Calculated properties

MACE-MPA-0 (machine-learned potential) predicts that monoclinic AlAs6Ga2In3 (Cm) has a lowest ω_opt(Γ) (< 0 if imaginary) of 44.21 cm⁻¹.
r²SCAN predicts that monoclinic ordered InP0.5As0.25Sb0.25 (Pm) has a formation energy per atom of -0.3 eV/atom.
PBE+D3(BJ) gives rhombohedral Al2NP (R3m) (+0.5% [11-20] uniaxial strain) an atomic volume of 15 A^3/atom.
HSE06@PBE predicts that tetragonal GeHfO4 (I4_1/a) (shear strain of +4.5% between the [100] and [001] directions) has a theoretical Eg^dir of 6.331 eV.
PBE+U predicts that orthorhombic Hf2KO6Sc (Pmm2) has an electron effective mass m* of 0.97 m_0.
r²SCAN gives tetragonal BaO3Ti (P4mm) (-2.4% [110] uniaxial strain) a theoretical Eg^dir of 2.678 eV. Experiment gives unstrained BaO3Ti (tetragonal, P4mm) a smallest direct gap of 3.13 eV (single crystal, 298 K, from k^2 extrapolation, optical absorption edge).
PET-MAD-S 1.6 (machine-learned potential) predicts that orthorhombic GaLaO3 (Imma) (under biaxial strain of +1.5% in the (010) plane) has an atomic volume of 12 A^3/atom. When unstrained GaLaO3 (Pnma) is measured, the volume is 11.74 Å³/atom (diffraction).
GGA-PBEsol predicts that ThTc2Si2 (I4/mmm) has a lowest ω_opt(Γ) (< 0 if imaginary) of 94.73 cm⁻¹.
PET-OMAD-S (machine-learned potential) predicts that Hf2TiC3 (Immm) has a shear modulus (VRH average) of 160.1 GPa, a Young's modulus E in the Hill approximation of 389.9 GPa, a Poisson's ratio νH in the Hill approximation of 0.218, a longitudinal sound velocity vl (polycrystalline) of 6.473 km/s, a transverse sound velocity vt of the polycrystalline aggregate of 3.887 km/s and a Debye temperature (elastic) of 566.8 K.
GGA-PBEsol predicts that monoclinic Ge3HfO8 (P2/m) has an atomic volume of 10 A^3/atom.
rVV10 predicts that monoclinic ordered MoSe0.75Te1.25 (Pm) (+3% [010] uniaxial strain) has an atomic volume of 25 A^3/atom.
r2SCAN+D3(BJ) gives MoSSe (P-6m2) (P-6m2 order with 35% unlike pairs) a formation energy per atom of -0.9 eV/atom.
PET-MAD-S 1.6 (machine-learned potential) gives tetragonal PPb4 (I4/mmm) an atomic volume of 29 A^3/atom.
PET-OMat-S (machine-learned potential) predicts that rhombohedral ordered Al0.5In0.5GaS3 (R3) has an atomic volume of 19 A^3/atom.
GGA-PBE gives tetragonal Ga6NaSr (P4/mmm) a calculated density of 5.093 g/cm3, an avg. NN distance rNN of 3.048 Å, an a-axis length of 4.448 Å, a c-axis lattice parameter of 8.718 Å and a mean bond length between the Sr site and its 12 nearest neighbours of 3.191 Å.
SevenNet-0 (machine-learned potential) predicts that Ga2PSb (P3m1) has an atomic volume of 25 A^3/atom.
PET-MAD-S 1.6 (machine-learned potential) gives baddeleyite-type O2Ti (under biaxial strain of +2% in the (100) plane) (remark: doubtful) an elastic strain energy of -10.24 meV/atom and an average in-plane stress (tensile positive) of -2.805 GPa.
LDA predicts that monoclinic Al2Be2InNi (Pm) (external pressure of 12 GPa) has an average DOS within approximately ±0.4 eV of the Fermi level of 0.323 states/eV per atom.
LAK predicts that wurtzite GaSb (P6_3mc) (remark: doubtful: the gap is so narrow that the bands may be crossed or inverted) has a theoretical Eg^dir of 0.121 eV. Measurements on GaSb (P63mc) find a band gap of 0.84 eV (nanostructure, monochromated valence EELS onset).
SCAN gives rhombohedral C2LiMnO6 (R32) (remark: doubtful: it includes the strain energy of another functional's geometry) a formation energy per atom of -1.7 eV/atom.
GGA-PBE gives orthorhombic AgAuS (Cmcm) (remark: doubtful: it relaxed to a cell whose proportions differ from the given one's by over 8%) a formation energy per atom of 0.0 eV/atom.
r2SCAN+D3(BJ) gives monoclinic AlB3P4 (C2/m) a mean radius of the first coordination shell around the phosphorus site of 1.871 Å.
r²SCAN predicts that a two-dimensional structure of PtS2Se2Sn (remark: doubtful) has an ionization potential (IP) of 5.7 eV.
AM05 predicts that cubic CuO4Rh2 (Fd-3m) (-1.5% [110] uniaxial strain) has a magnetization M of 0.1 Bohr magnetons per atom.